Computed values

[HSE06+D3] Cr2 Fe1 O4 in Fd-3m, No. 227 (remark: D3 may have made this false): bulk modulus B = 205 GPa [experiment: bulk modulus = 203.3 GPa (chromite, spinel, single crystal, 298 K, adiabatic)]
[revPBE] K3SbS4 in Cmc21: ω_max(Γ) with LO-TO splitting = 369 cm^-1
[rev-vdW-DF2] Heusler Pd2ZrAl in Fm-3m: mean atomic volume = 17 Å³/atom
[HSE06+D3] Ca2CuO3 in Immm: formation energy = -2.4 eV atom⁻¹
[optB88-vdW] Heusler Pd2HfAl in Fm-3m, No. 225: unit cell dimension a = 6.417 Å [experiment: a = 6.373 Å (polycrystal, powder X-ray diffraction)]
[r2SCAN+D3] alpha-Dy: longitudinal velocity of sound = 3.11 km/s, transverse sound velocity = 1.87 km/s, T_Debye = 195 K [experiment: longitudinal speed of sound = 2.96 km/s (298 K), transverse speed of sound = 1720 m/s, Debye temperature = 183 K (low-temperature limit)]
[r2SCAN+D4] Cd2SiO4 in Fddd: formation energy = -2.1 eV atom⁻¹
[DFT-PBEsol] orthorhombic Sb2Se3 in Pnma, No. 62: mean atomic volume = 27 Å³/atom [experiment: volume = 26.92 Å³/atom (diffraction)]
[revPBE] UAl3 in Pm-3m: formation energy = -0.2 eV atom⁻¹ [experiment: formation enthalpy = -108.4 kJ/mol (298 K, adiabatic calorimetry)]
[LAK] K3B6O10Br in R3m: formation energy = -2.5 eV atom⁻¹
[r2SCANh] hcp Ho in P63/mmc, No. 194: mean atomic volume = 32 Å³/atom [experiment: volume = 31.12 Å³/atom (diffraction)]
[PET-OMATPES (a learned potential that was trained on r2SCAN), at its own relaxed structure and not DFT's] oldhamite (CaS): mean atomic volume = 23 Å³/atom [experiment: volume = 23.03 Å³/atom (diffraction)]
[SCAN] CsCl-type CsI in Pm-3m, No. 221: bulk modulus B = 13 GPa [experiment: bulk modulus = 12.8 GPa (CsCl structure, 298 K, adiabatic)]
[AM05] Cu6 La4 Mn1 S10 in P-1, No. 2: total magnetic moment per atom = 0.2 μ_B/atom
[r2SCAN with independent particles and HSE06's gap, where absorption reaches 1 per μm] jeppeite (K2Ti6O13) in C2/m, on the r2SCAN structure (remark: by direct transitions alone, 0.07 eV above the indirect gap): computed E_g,opt = 4.56 eV [experiment: band gap = 3.5 eV (powder)]
[revTPSS] half-Heusler TiCoSb in F-43m, No. 216: total magnetic moment per atom = 0.0 μ_B/atom
[PBE+D3] Cl4 Zr1 in P2/c, No. 13: mean atomic volume = 28 Å³/atom [experiment: volume = 27.82 Å³/atom (diffraction)]
[vdW-DF3-opt2] bixbyite-type Tl2O3: formation energy = -0.8 eV atom⁻¹ [experiment: formation enthalpy = -390.6 kJ/mol (298 K)]
[MS2] Ce1 Ru2 Si2 in I4/mmm, No. 139: unit cell dimension a = 4.174 Å, length of lattice vector c = 9.627 Å [experiment: a = 4.192, c = 9.78 Å (ThCr2Si2 type)]
[PET-OMat (a learned potential that was trained on PBE), at its own relaxed structure and not DFT's] Fe1 Ti1 in Pm-3m, No. 221: mean atomic volume = 13 Å³/atom [experiment: volume = 13.18 Å³/atom (diffraction)]
[r2SCAN with independent particles and HSE06's gap] F1 Li1 in Fm-3m, No. 225, on the r2SCAN structure: ε_inf = 1.92 [experiment: electronic permittivity = 1.96]
[DD-RSH-CAM with spin-orbit coupling] Cu1 Rb2 S4 V1 in Fddd, No. 70, on the r2SCAN+rVV10 structure: computed E_g^dir = 3.75 eV
[r2SCAN0] forsterite (Mg2SiO4) in Pnma: computed E_g^dir = 8.07 eV [experiment: band gap = 8.7 eV (forsterite, 300 K, normal-incidence specular reflectance)]
[LAK] Ag1 La1 Sb2 in P4/nmm, No. 129: unit cell dimension a = 4.477 Å, length of lattice vector c = 11.419 Å [experiment: a = 4.391, c = 10.848 Å (tetragonal ZrCuSi2-type, powder XRD)]